CoPt (Pm3̄m, No. 221); AM05; mean atomic volume 13.0 Å³/atom; vs lab value: CoPt (P4/mmm): volume 13.34 Å³/atom (diffraction)
MnBi (P6₃/mmc, No. 194); revTPSS; mean atomic volume 22.2 Å³/atom; vs lab value: volume 24.50 Å³/atom (diffraction)
Ca₂TiSnO₆ (P4/mmm, No. 123); GGA-PBE; mean atomic volume 12.6 Å³/atom
Sn₂HfGeP₄ (Cm, No. 8); r²SCAN; mean atomic volume 26.3 Å³/atom